Computed values

## MgScGa [Pnma], (001) surface, 12.4 Å film
r²SCAN results
work function: 4.0 eV

## monoclinic V2Mo2S4Te3Se [Pm, no. 6]
vdW-DF-cx results
remark: doubtful: it includes the strain energy of another functional's geometry
mixing enthalpy with respect to R3m VMoS2Te2 and R3m VMoS2Se2: 3.703 meV per atom

## tetragonal Co4Pt3Pd [P4/mmm, no. 123], Fe_Pt center (site 2 of 2), doped with 16.7% iron
r²SCAN results
unit-cell parameter a: 2.667 Å
unit cell dimension c: 14.76 Å
⟨d⟩ from the doped site to its 12 NNs: 2.616 Å
per-atom volume change ΔV/V0: -1.409 %

## tetragonal Ir5Ge7 [I4mm, no. 107], neutral Ge_Ir center (10-fold site), supercell size: 36 atoms, chemical potential limit: Ge-rich
r²SCAN+rVV10 results
energy of formation: 0.7 eV

## GeGaSbSe, two-dimensional structure
HSE06 results
remark: doubtful
ionization potential: 5.4 eV

## L10 PtHg
r²SCAN+rVV10 results
average DOS within approximately ±0.2 eV of the Fermi level: 0.248 states/eV per atom
mean carrier speed at the Fermi energy: 11.21 10⁵ m/s

## Mg4Ag6InHg [P2/m]
GAM results
volume per atom: 20 Å^3/atom

## Rh5Cu [C2/m], (110) surface, 6.8 Å film
BEEF-vdW results
work function: 4.8 eV

## cubic CsBaIrH6 [F-43m, no. 216], (110)-oriented surface, 8.8 Å thin film
HSE06 results
computed energy band gap: 3.5 eV

## Pt4NiAg [P4/mmm]
HSE06 results
average DOS within approximately ±0.2 eV of the Fermi level: 0.430 states/eV per atom
spin polarization ratio near the Fermi energy: -24.69 %
highest spin magnetic moment among all atomic sites: 1.292 μB

## Hf2TiS2Se4, As substituting for S in a sheet, 1 in 6
HSE06 results
remark: doubtful
work function: 6.2 eV

## tetragonal Cr3Al4 [I4/mmm, no. 139]
PET-OMat-S (machine-learned potential) results
incompressibility: 139 GPa

## TiMo4S8Se2, neutral Ti_Mo center (site 2 of 4) in a sheet, 30-site supercell
HISS+SOC results
computed largest eigenvalue gap in the neighborhood of the Fermi level: 0.888 eV
computed HOMO-LUMO energy gap ΔEHL: 0.105 eV

## monoclinic YPb2SbO6 [C2/m, no. 12], neutral Y_Sb center, 40-atom cell, μi = μi(pure element)
LDA results
remark: doubtful: it includes the strain energy of another functional's geometry
energy of formation: -1.5 eV

## Mg3RhCu2 [P-3m1], neutral O interstitial, 36-atom cell
r²SCAN+D3(BJ)-ATM results
average DOS within approximately ±0.4 eV of the Fermi level: 0.362 states/eV per atom

## tetragonal ordered Mg0.5Zn0.5O [I-42d, no. 122], neutral V_Mg center, 32-atom supercell at +0.75% (001) epitaxial strain
PBEsol+SOC results
total magnetization of the cell: 1.999 μB
highest spin magnetic moment among all atomic sites: 0.340 μB
largest absolute orbital contribution to an atom's magnetic moment: 0.003 μB

## tetragonal Hf4NiSi [P4/mcc, no. 124], neutral Si_Ni center, 24-atom cell, μi = μi(pure element)
r²SCAN results
energy of formation: -1.3 eV

## Rb3Ag3SbSe8 [P1], middle pair
r²SCAN results
remark: doubtful: the reference from which the result counts may be unsound
pair binding energy (negative = bound): 0.225 eV

## tetragonal Sc2RuZn4 [P4/nmm, no. 129], (100)-oriented surface, 16.7 Å thin film
HSE06 results
remark: doubtful: it includes the strain energy of another functional's geometry
surface formation energy: 1.5 J m-2

## tetragonal BaAu2GaSi [P4/nmm, no. 129], (100)-oriented surface, 9.1 Å thin film
WC results
remark: doubtful
average DOS within approximately ±0.2 eV of the Fermi level: 0.523 states/eV per atom

## pseudo-hollandite TlCr5S8
LDA results
remark: not the ground state
highest spin magnetic moment among all atomic sites: 3.226 μB

## orthorhombic Ba3Ti2PbO9 [Amm2, no. 38], neutral O_i center, 30-site supercell
r²SCAN results
largest atomic shift in the host crystal: 0.796 Å

## tetragonal Fe3GaAl2 [P4/mmm, no. 123]
HSE06 results
remark: doubtful: it includes the strain energy of another functional's geometry
formation energy from the elements: 0.1 eV atom⁻¹

## Hf3Zr3In [P63/m], neutral Hf-on-In antisite, 28-atom cell, from the pure elements
r²SCAN results
energy of formation: 0.6 eV

## cubic Zr3Zn2O [P4132, no. 213], (001)-oriented surface, 5.4 Å thin film
r²SCAN results
surface formation energy: 1.8 J m-2

## tetragonal Nb4CrSi3 [I4/mcm, no. 140]
r²SCAN results
average DOS within approximately ±0.4 eV of the Fermi level: 0.608 states/eV per atom

## InGaAs2 [R-3m], (11-20) surface, 9.6 Å film
PET-MAD-S 1.6 (machine-learned potential) results
surface formation energy: 0.3 J m-2

## rhombohedral CdI2 (cadmium iodide) [R-3m, no. 166], two-dimensional structure, 4-layer stack
r²SCAN+D3(BJ) results
computed direct band gap: 2.951 eV
observed: CdI2 (P63mc): smallest direct gap 3.8 eV (at an unstated temperature, by optical reflectivity, on a single crystal)

## triclinic CsVS3 [P-1, no. 2], Ba_Cs center, doped with 25% barium
rev-vdW-DF2 results
remark: doubtful
average DOS within approximately ±0.4 eV of the Fermi level: 0.340 states/eV per atom
spin polarization ratio near the Fermi energy: -3.62 %
total magnetization of the cell: 0.976 μB
highest spin magnetic moment among all atomic sites: 0.721 μB

## monoclinic KGaH [C2/m, no. 12], Cs_K center, substituted fraction x = 1/24
B1WC results
remark: doubtful
computed largest eigenvalue gap in the neighborhood of the Fermi level: 0.453 eV
computed HOMO-LUMO energy gap ΔEHL: 0.453 eV

## Pt2Si [P31m], Re substituting for Pt (4-fold site), 1 in 18
PBEsol results
unit-cell parameter a: 6.418 Å
unit cell dimension c: 3.605 Å
⟨d⟩ from the doped site to its 4 NNs: 2.411 Å
per-atom volume change ΔV/V0: 0.364 %

## cubic SrSiO3 (strontium metasilicate) [Pm-3m, no. 221], Rh_Si center, substituted fraction x = 1/8
r²SCAN results
total magnetization of the cell: 1 μB
highest spin magnetic moment among all atomic sites: 0.413 μB